First-principles data

Task: estimate the SevenNet-0 (machine-learned potential) result for CsCuCl3 (C2221) (+0.5% biaxial strain in the (001) plane).
Answer: elastic strain energy 0.116 meV/atom and mean in-plane stress (negative in compression) 0.129 GPa

Q: What does PBE+D3(BJ) give for titanium platinum selenide (Ti2Pt3Se10) (P-3m1) (-1.2% equibiaxial strain in (0001))?
A: The ε⊥ (normal to the (0001) plane) is 1.471 %.

Q: What does EAM (force field) give for CoAg2 (P-3m1) (remark: not the ground state; without LO-TO splitting)?
A: The maximum zone-center phonon frequency (no LO-TO splitting) is 221 cm^-1.

Q: What does PET-OMAD-S (machine-learned potential) give for Ta4N5 (I4/m)?
A: The volume is 11.0 Å³ per atom.

Task: estimate the GGA-PBE result for tantalum tungsten molybdenum phosphide (TaWMoP3) (Cm) (-1% equibiaxial strain in (100)).
Answer: computed VBM–CBM gap 0.00 eV

Q: What does SCAN give for ordered PbZr0.5Ti0.5O3 (P4mm) (-3% [110] uniaxial strain) (remark: doubtful: it relaxed to a cell whose proportions differ from the given one's by over 8%)?
A: The CBM effective mass is 0.83 m_0.

Task: estimate the LDA result for distrontium iridium tetroxide (I4/mmm) (remark: doubtful: it includes the strain energy of another functional's geometry).
Answer: heat of formation -2.28 eV atom⁻¹

Task: estimate the GGA-PBEsol result for Pt3PdGe2Si2 (Pm) (+1% equibiaxial strain in (001)).
Answer: volume 15.6 Å³ per atom

Q: What does r²SCAN give for Cu2S (Pn-3m)?
A: The bulk elastic modulus is 72 GPa.

Task: estimate the GGA-PBE result for HgSnSTe (P4/mmm).
Answer: lowest optical phonon frequency at Γ (imaginary shown as negative) -113.9 cm^-1

Q: What does PBEsol+U give for a 2D sheet of nickel metavanadate (+1.5% in-plane biaxial strain) (remark: doubtful)?
A: The orientationally averaged effective hole mass (harmonic average) is 2.532 m_0.

Q: What does CHGNet 0.3.0 (machine-learned potential) give for titanium (P6/mmm)?
A: The volume is 17.4 Å³ per atom.
Experimentally, Ti (P63/mmc) has a volume of 17.64 Å³/atom (diffraction).